DFT results

## PbBO3 (R-3c)
r2SCAN meta-GGA results
D_calc: 6.89 g/cm³
formation energy ΔE_cp relative to the most competing phases: 101 meV/atom
cohesion energy: 5.28 eV/atom
Fermi-level density of states: 0.49 per eV per atom

## CdSn3GeTe4Se (P3m1)
r2SCANh results
volume per atom: 32 Å³ per atom

## orthorhombic SrPbO3 (Pnma)
r2SCAN meta-GGA results
volume per atom: 15 Å³ per atom
lab value: volume = 14.54 Å³/atom (diffraction)

## MgCu2-type ZrV2, (331) slab
DFT (PBEsol) results
surface energy γ: 2.4 J/m²

## Cu3Ta7O19 (P21/m)
r2SCAN+U results
B_0: 190 GPa

## Ba2ThTe4 (Pbam), (201) slab
r2SCAN+rVV10 results
IP: 4.6 eV

## MgCo2MnO6 (R3)
r2SCAN+U results
shear modulus μ: 131 GPa
tensile modulus: 325 GPa

## Lu2IBr5 (C2), temperature: 300
Boltzmann equation in the hybrid HSE06 results
directionally averaged HSE06 κ_L at 300 K: 0.61 W/(m·K)
HSE06 Boltzmann-transport lattice thermal conductivity κ_l along the poorest-conducting direction at 300 K: 0.57 W/(m·K)
max-to-min anisotropy ratio of the phonon thermal conductivity at 300 K from HSE06 BTE calculations: 1.19
mean relative phonon linewidth at 300 K (BTE, HSE06): 3.18 %
wave-like tunneling fraction of κ_L at 300 K from the Boltzmann transport equation with HSE06: 13.31 %

## Ge3N4 (I-43d), (321) surface
r2SCAN meta-GGA results
surface energy γ: 2.1 J/m²

## Mg7SiN6 (Ibam)
r2SCAN meta-GGA results
clamped-ion permittivity ε_∞ computed with the r2SCAN functional: 4.84

## CdRh2Se4 (Fd-3m), temperature: 300, grain: 50, mass of: Rh, mass: 192.2
Boltzmann equation in the hybrid HSE06, with Rh's mass set to 192.2 results
proportion of lattice thermal conductivity due to interband phonon tunnelling at 300 K (Boltzmann transport, HSE06, modified mass for one element): 1.21 %
relative contribution of four-phonon processes to the scattering of heat-carrying modes at 300 K, from the HSE06 Boltzmann transport equation with the atomic mass of one element modified: 6.2 %
MFP above which phonons carry half of the heat at 300 K (HSE06 Boltzmann transport, mass of one element altered): 187.4 nm
lattice thermal conductivity along the a axis at 300 K from the Boltzmann transport equation using HSE06, with the mass of one element altered: 14.95 W/(m·K)
BTE-calculated LTC along the b axis at 300 K using the HSE06 hybrid functional with one element assigned a different mass: 14.95 W/(m·K)
HSE06 phonon thermal conductivity in the c direction at 300 K from the Boltzmann transport equation with the mass of one atomic species changed: 14.95 W/(m·K)

## KNbO2 (P-6m2)
r2SCAN meta-GGA results
B_0: 153 GPa